Calculated properties

In the lab, Li3TaO4 (alloy, Fm-3m) shows a smallest direct gap of 4.95 eV (diffuse reflectance). According to HSE06 hybrid DFT, trilithium tantalate (Pnma) has a calculated direct band gap of 6.67 eV, a theoretical density of 4.72 g/cm^3 and an energy above the lowest-energy combination of other phases of 31 meV atom⁻¹.
At the r2SCAN meta-GGA level, TiMnSi (P-62m) (NSP calculation) shows a theoretical density of 5.65 g/cm^3, a cohesive energy of the solid of 4.79 eV per atom and an electronic density of states at the Fermi level N(E$_{F}$) of 0.355 per eV per atom.
At the r2SCAN meta-GGA level, MgMnSe$_{2}$ (Pnnm) shows a maximum local magnetic moment of 4.39 μB, a μ$_{0M}$ of 0.00 T and a FM stabilisation energy against the most favourable competing order of -74.1 meV per magnetic atom.
At the r2SCAN+U+rVV10 level, TlCrCl3 (P21/c) shows a theoretical density of 4.88 g/cm^3 and an energy above the lowest-energy combination of other phases of -27 meV atom⁻¹.
Experimentally, EuF2 (Fm-3m) has a formation enthalpy of -1188 kJ/mol. At the r2SCAN+rVV10 level, cubic europous fluoride shows a formation energy per atom of -4.13 eV per atom.
At the DFT (PBE) level, CoAuS$_{2}$ (R-3m) shows a magnetic moment per atom of 0.00 μ_B/atom.
At the r2SCAN meta-GGA level, YNi$_{2}$Sn (P6$_{3}$/mmc) shows a magnetic moment per atom of 0.00 μ_B/atom.
At the PBEsol against the same mixture level, Li$_{5}$DyS$_{4}$ (R-3m) (compare: mixture) shows a PBEsol decomposition energy ΔE$_{decomp}$ (compound minus competing-phase mixture) of 47 meV atom⁻¹.